First-principles data

When PtSi5C5Sn (space group P3m1) is calculated with GGA-PBEsol, the atomic volume is 12.3 Å^3/atom.
We ran MEAM (force field) on L12 VPt$_{3}$ ((111) biaxial strain, ε = -0.5%) and found that its atomic volume is 14.4 Å^3/atom. Experiment gives unstrained VPt3 (Pm-3m) a volume of 14.59 Å³/atom (diffraction).
When ordered Ge$_{1.5}$Si$_{1.5}$N$_{4}$ (space group C2, monoclinic) ((010) biaxial strain, ε = +1.2%) is calculated with GGA-PBE, the atomic volume is 10.8 Å^3/atom.
We ran PBEsol+D3(BJ) on ordered Sn$_{0.5}$Ge$_{0.5}$O$_{2}$ (space group Cmmm, orthorhombic) ((001) biaxial strain, ε = +1%) and found that its atomic volume is 11.1 Å^3/atom.
When ordered CeCd$_{0.5}$Hg$_{0.5}$O$_{3}$ (space group R32, rhombohedral) ((11-20) biaxial strain, ε = +3.6%) is calculated with CHGNet 0.3.0+D3(BJ) (machine-learned potential), the atomic volume is 15.8 Å^3/atom.
When WSn$_{3}$O$_{8}$ (space group Pmmm, orthorhombic) ((100) biaxial strain, ε = -0.5%) is calculated with GGA-PBEsol, the atomic volume is 12.2 Å^3/atom.
We ran MACE-MPA-0 (machine-learned potential) on NaZnHBr2 (space group Pmmm) (at 15 GPa) and found that its atomic volume is 15.9 Å^3/atom.
When CrTiCN (space group R3m, rhombohedral) ((0001) biaxial strain, ε = +2%) is calculated with revTPSS (remark: not the ground state), the atomic volume is 9.5 Å^3/atom.
When CaMg$_{4}$Ta (space group P-6m2, hexagonal) is calculated with revPBE, the atomic volume is 24.9 Å^3/atom.
When bridgmanite (MgSiO$_{3}$) (uniaxial strain ε = +0.75% along [100]) is calculated with GGA-PBEsol, the atomic volume is 8.2 Å^3/atom. In experiments on unstrained MgSiO3 (Pnma), the volume is 8.13 Å³/atom (diffraction).
We ran MEAM (force field) on 24R-SiC (space group R3m) (+0.8% biaxial strain in the (10-10) plane) and found that its atomic volume is 10.5 Å^3/atom. In the lab, unstrained SiC (24-layer polytype, R3m) shows a volume of 10.37 Å³/atom (diffraction).
We ran PET-OMat-S (machine-learned potential) on KLaPbNbO$_{6}$ (space group F-43m, cubic) (P = 2.5 GPa) and found that its atomic volume is 15.0 Å^3/atom.
We ran GGA-PBE on LiGaO2 (space group P63/mmc) and found that its atomic volume is 11.2 Å^3/atom. In the lab, LiGaO2 (Pna21) shows a volume of 10.75 Å³/atom (diffraction).
When LiCl (space group Pm-3m) is calculated with GGA-PBE, the atomic volume is 17.5 Å^3/atom. Experimentally, LiCl (Fm-3m) has a volume of 17.00 Å³/atom (diffraction).
When zinc-blende Si$_{0.5}$Ge$_{0.5}$ is calculated with MACE-MPA-0 (machine-learned potential), the atomic volume is 21.7 Å^3/atom.
When Zr$_{2}$P$_{2}$S (space group P6$_{3}$/mmc, hexagonal) is calculated with PET-MAD-S 1.6 (machine-learned potential) (remark: doubtful: it relaxed to a cell whose proportions differ from the given one's by over 8%), the atomic volume is 21.3 Å^3/atom.
We ran GGA-PBEsol on GeSiO4 (space group Fmmm) and found that its atomic volume is 19.8 Å^3/atom.
When CoNiAl$_{2}$ (space group P4/mmm, tetragonal) ((110) biaxial strain, ε = -1.2%) is calculated with SevenNet-0 (machine-learned potential), the atomic volume is 11.8 Å^3/atom.
When Na2TiMoO6 (space group R3) (+1.5% biaxial strain in the (0001) plane) is calculated with GGA-PBEsol, the atomic volume is 11.5 Å^3/atom.
When TaWNi$_{6}$ (space group P-6m2, hexagonal) ((0001) biaxial strain, ε = -0.8%) is calculated with r²SCAN, the atomic volume is 11.7 Å^3/atom.
We ran PBE+U on LuTlNi$_{6}$O$_{8}$ (space group Pm-3, cubic) and found that its atomic volume is 11.3 Å^3/atom.
When ordered Cd$_{0.75}$Zn$_{0.25}$S$_{0.75}$Se$_{0.25}$ (space group R3m, rhombohedral) is calculated with PET-OMat-S (machine-learned potential), the atomic volume is 25.4 Å^3/atom.
When GeSc$_{2}$SeTe$_{3}$ (space group Imm2, orthorhombic) is calculated with PET-OMat-S (machine-learned potential), the atomic volume is 28.5 Å^3/atom.
When calcite-type NiCO$_{3}$ (NSP calculation) is calculated with r²SCAN, the atomic volume is 8.8 Å^3/atom. Experimentally, NiCO3 (R-3c) has a volume of 9.05 Å³/atom (diffraction).